Simulation summary

1. InAlLa₂Sr₄O₂ [I4/mmm]: MACE-MPA-0 (machine-learned potential) (remark: without LO-TO splitting) ω_max(Γ) 272 cm^-1
2. barium tetrafluorostannate [Amm2]: SG4 mean atomic volume 18.8 Å³/atom
3. dicopper antimonide [Fm3̄m]: HSE06 hybrid DFT mean atomic volume 18.5 Å³/atom; vs experiment: Cu2Sb (P4/nmm): volume 16.28 Å³/atom (diffraction)
4. NiCaSiGe₂ [I4mm]: DFT (PBEsol) near-Fermi-level density of states (DOS, window half-width ≈ 0.2 eV) 0.317 states/eV per atom, Voigt–Reuss–Hill shear modulus 42.63 GPa, Hill-averaged Young's modulus 111.1 GPa, elastic constant C11 137.3 GPa, elastic constant C12 68.25 GPa, elastic constant C13 72.09 GPa
5. AlGaP₂ [C2/m]: PET-OMat-S+D3(BJ) (machine-learned potential) mean atomic volume 20.5 Å³/atom
6. HgBe3S3Se [R3m]: B3LYP compression modulus 72 GPa
7. ZnAl2O4 spinel [Fd-3m], -2.25% uniaxial strain along [111]: PET-OMat-S (machine-learned potential) energy relative to the unstrained structure 5.228 meV/atom, σ (uniaxial, tension positive) -7.596 GPa
8. Ra₂AsI [R3̄m], -3% axial strain along [112̄0] at fixed cross-section: DFT (PBEsol) (remark: without LO-TO splitting) ω_max(Γ) 135 cm^-1
9. BiLi₄K₂As [Pmm2]: rVV10 calculated E_gap 0.25 eV
10. Rh₃CaSiGe [P6̄m2]: DFT (PBEsol) product of resistivity and electron mean free path along the c direction 6.469 10⁻¹⁶ Ω m², Poisson's ratio ν_H in the Hill approximation 0.275, speed of sound (longitudinal, polycrystalline) 6.008 km s⁻¹, polycrystalline shear wave velocity 3.347 km s⁻¹, Debye temperature from elastic constants 437.4 K
11. RhKTe₂ [R3̄m]: PET-OMat-S (machine-learned potential) (remark: without LO-TO splitting) ω_max(Γ) 191 cm^-1
12. ScBiS2 [C2/c]: r2SCAN meta-GGA compression modulus 66 GPa
13. SnIn₂ZnN₄ [I4̄]: DFT (PBEsol) lowest zone-center optical phonon frequency (negative if imaginary) 124.0 cm^-1
14. NiSr₂BaO₄ [C2/c]: HSE06 hybrid DFT mean atomic volume 16.5 Å³/atom
15. Pb₃TeSe₈ [R3̄m]: r²SCAN-L near-Fermi-level density of states (DOS, window half-width ≈ 0.4 eV) 0.576 states/eV per atom
16. YGaAl2N4 [Pmm2]: HSE06 hybrid DFT calculated E_gap 3.03 eV
17. hexagonal zinc telluride [P6₃mc]: DFT (PBEsol) calculated E_gap 1.27 eV; vs experiment: ZnTe (P63mc): band gap 2.3 eV (nanostructure, micro-photoluminescence of single nanowires at room temperature)
18. ZnMg₄Se₅ [R3m]: HISS lowest zone-center optical phonon frequency (negative if imaginary) 34.87 cm^-1
19. Sr₃Ba₃Se₂Te₄ [C2]: PET-OMat-S (machine-learned potential) Voigt–Reuss–Hill shear modulus 19.23 GPa, Hill-averaged Young's modulus 48.12 GPa, highest zone-center phonon frequency of the computed cell 135.6 cm^-1, mixing enthalpy with respect to Immm Sr₃SeTe₂ and Immm Ba₃SeTe₂ 12.99 meV/atom, Poisson's ratio ν_H in the Hill approximation 0.251, speed of sound (longitudinal, polycrystalline) 3.488 km s⁻¹
20. AlCu₂Au [Pmmm], using the AuCu₂Zn cell parameters: r2SCAN meta-GGA average nearest-neighbor distance 2.591 Å, ⟨d⟩ from the Al site to its 12 NNs 2.644 Å
21. Co3Al2Ga [P-3m1]: DFT (PBEsol) compression modulus 197 GPa
22. InTi₂LuC [P4/mmm]: DFT (PBEsol) near-Fermi-level density of states (DOS, window half-width ≈ 0.2 eV) 0.718 states/eV per atom, Voigt–Reuss–Hill shear modulus 94.23 GPa, Hill-averaged Young's modulus 228.2 GPa, elastic constant C11 284.0 GPa, elastic constant C12 82.36 GPa, elastic constant C13 43.41 GPa
23. As₂S₂Se [R3̄m]: TASK CBM effective mass 0.22 m0
24. YNi2 [Fd-3m], on the lattice of CmNi2: r2SCAN meta-GGA (remark: without LO-TO splitting) ω_max(Γ) 246 cm^-1